Compound & Space group & System & expt. & Method & Remark & Result \\
\hline
A15 V3Ga & Pm-3n & - & - & PBEsol & - & cell volume per atom 13 Å^3/atom \\
Ga$_8$P$_7$As & #216 & under biaxial strain of +2.25% in the (111) plane & - & HSE06@PBE & - & calculated band-gap energy 1.7 eV \\
Ta3VO10 & Amm2 & - & - & PET-OMAD-S (machine-learned potential) & - & minimum optical phonon frequency ω$_{min}$ at the Γ point (imaginary modes negative) -105.0 cm^-1 \\
germanium(II) selenide & - & two-dimensional structure & - & PBEsol & - & electron affinity χ 3.4 eV \\
BaSrZr2O6 & P4/mmm & - & - & PBEsol & - & calculated band-gap energy 3.2 eV \\
zinc monoxide & - & +0.8% axial strain in the [1$\bar{1}$00] direction & ZnO (P63mc): highest zone-centre phonon 552 cm⁻¹ (the silent B1 mode, at 10 K, by inelastic neutron scattering, on a single crystal) & PBE & without LO-TO splitting & ω$_{max}$(Γ) 506 cm^-1 \\
ZnAl$_2$SnO$_6$ & #164 & under biaxial strain of -1% in the (0001) plane & - & B3LYP & - & calculated band-gap energy 0.7 eV \\
Mn2AlNbS6 & R3 & on the lattice of Cd2AlNbS6 & - & PBE & - & net magnetic moment μ 1.0 Bohr magnetons per atom \\
CdSiN$_2$ & #160 & lattice fixed to that of ZnSiN$_2$ & - & PET-OMat-S (machine-learned potential) & without LO-TO splitting & ω$_{max}$(Γ) 1189 cm^-1 \\
Dy$_2$NiGa$_{12}$ & #125 & - & - & PBE & - & formation enthalpy -0.4 eV/atom \\
Sn2GeSeTe2 & P3m1 & - & - & AM05 & - & calculated band-gap energy 0.2 eV \\
Sr$_2$HfZrO$_6$ & #123 & pressurized to 5 GPa & - & revPBE & doubtful & direction-averaged hole mass m$_h$ (harmonic mean) 1.225 m_0 \\
HfPtS$_4$ & #10 & +1.6% [001] uniaxial strain, lateral dimensions fixed & - & LDA & - & m$_e$* 0.44 m_0 \\
brannerite-type zinc metavanadate & - & -3.6% [010] uniaxial strain, lateral dimensions fixed & - & LDA & - & direction-averaged hole mass m$_h$ (harmonic mean) 1.075 m_0; strain energy 13.41 meV per atom; σ (uniaxial, tension positive) -11.66 GPa \\
TaW & #35 & - & - & PBE & - & cell volume per atom 17 Å^3/atom \\
MgZnO$_2$ & #156 & -1% axial strain in the [1$\bar{1}$00] direction & MgZnO2 (alloy, P63mc): band gap 4.5 eV (film) & RPBE & - & calculated direct gap E$_g$,dir 1.739 eV \\
NaMnRuO$_4$ & #95 & - & - & PBE+U & - & formation enthalpy -1.7 eV/atom \\
Ga$_5$Al$_3$N$_8$ & #8 & -0.75% axial strain in the [001] direction & - & PBEsol & - & longest N bond length in the first coordination shell 1.956 Å; average lateral strain 0.185 % \\
AgCoAs$_2$O$_7$ & #4 & - & - & PBE+U & - & maximum atom-resolved spin moment 2.690 μ_B \\
B2 YRh & Pm-3m & - & volume 19.77 Å³/atom (diffraction) & PBE & - & cell volume per atom 20 Å^3/atom \\
CdSn$_2$ZnO$_4$ & #44 & pressurized to 1.5 GPa & - & HSE06@PBE & - & calculated band-gap energy 1.2 eV \\
Ru$_3$Co & #25 & - & - & PBE & - & calculated band-gap energy 0.0 eV \\
L12 NbRh$_3$ & - & - & - & r2SCAN & - & compression modulus 274 GPa \\
Co$_2$ZrSi$_2$ & #139 & under biaxial strain of +2% in the (001) plane, other dimensions fixed & - & PBEsol & - & calculated band-gap energy 0.0 eV \\
TiVO4 & Cmmm & - & - & PBE & - & net magnetic moment μ 0.2 Bohr magnetons per atom \\
ZrV3N4 & Pm-3m & - & - & MACE-MPA-0 (machine-learned potential) & - & formation enthalpy -1.1 eV/atom \\
wurtzite aluminium antimonide & - & under biaxial strain of -2.25% in the (10$\bar{1}$0) plane & unstrained AlSb (F-43m): highest zone-centre phonon 319 cm⁻¹ (infrared reststrahlen reflectivity) & LDA & without LO-TO splitting & ω$_{max}$(Γ) 342 cm^-1 \\
CsCl-type LiAg & #221 & - & density 5.99 g/cm³ (CsCl type), a = 3.17 Å (β, CsCl type, 298 K) & PBE & - & mass density 5.950 g/cm^3; mean NN distance 2.751 Å; length of lattice vector a 3.176 Å; average of the 8 shortest interatomic distances from the Ag site 2.751 Å \\
molybdenum(IV) telluride & - & two-dimensional structure, in-plane ε$_{xx}$ = ε$_{yy}$ = +1.2% & - & PBEsol & - & mean NN distance 2.713 Å; height difference Δz between the highest and lowest atoms 3.580 Å; minimum first-shell distance around Te 2.713 Å; longest Te bond length in the first coordination shell 2.713 Å \\
Fe2AsBr & P-6m2, #187 & - & - & SevenNet-l3i5 (machine-learned potential) & - & C11 -10.86 GPa; C12 83.21 GPa; C13 31.06 GPa; C33 124.1 GPa; C44 -21.49 GPa \\
BiSb$_3$Te$_6$ & - & two-dimensional structure & - & HSE06@PBE & - & calculated direct gap E$_g$,dir 1.325 eV \\
Li$_2$AgHF$_2$ & #164 & under biaxial strain of +3% in the (0001) plane, other dimensions fixed & - & PBEsol & - & mean NN distance 2.121 Å; minimum first-shell distance around H 2.109 Å; longest H bond length in the first coordination shell 2.109 Å \\